Benchmark for BeAlSiO4(OH) (P21/c)

Static dielectric constant. Calculations give 6.4 with HSE06+D3, 6.44 with HSEsol, 6.82 with revPBE+D3, 6.96 with PBE, 6.49 with HSE06, 6.74 with LDA, 6.48 with r2SCAN+D4, 6.52 with r2SCAN, 6.41 with r2SCANh, 7.06 with BLYP, 6.85 with PBEsol, 6.28 with r2SCAN0, 7.11 with RPBE and 6.5 with PBE0. Experiment gives 6.64 (a mean over directions, by parallel-plate capacitance, on a single crystal).

Volume. Calculations give 8.44 Å³/atom with LDA, 8.94 Å³/atom with rVV10, 8.75 Å³/atom with PBE+D3, 8.67 Å³/atom with HSE06, 8.94 Å³/atom with PBE, 8.52 Å³/atom with r2SCAN0, 8.77 Å³/atom with r2SCAN, at 300 K with vibrations, 8.81 Å³/atom with PBEsol, at 300 K with vibrations, on the crystal relaxed again in that, 8.67 Å³/atom with r2SCAN, 8.83 Å³/atom with B3LYP, 8.65 Å³/atom with MS2, 8.71 Å³/atom with PBEsol, 8.67 Å³/atom with PBE0 and 9.16 Å³/atom with vdW-DF2. In the lab it is 8.67 Å³/atom (diffraction).

Bulk modulus. Calculations give 157 GPa with PBE0, 146 GPa with AM05, 144 GPa with revPBE+D3, 156 GPa with LDA, 144 GPa with BEEF-vdW, 166 GPa with r2SCAN0, 147 GPa with PBEsol, 137 GPa with PET-OMAD, Reuss's bound at 300 K, on a structure that the potential relaxed and DFT didn't, 160 GPa with HSEsol, 142 GPa with PBEsol, Reuss's bound at 300 K, on the crystal relaxed again in that, 157 GPa with HSE06, 143 GPa with PBE, 154 GPa with B3LYP and 158 GPa with r2SCAN. Measurements give 159 GPa (euclase, single crystal, isothermal, pressure derivative assumed 4, static compression).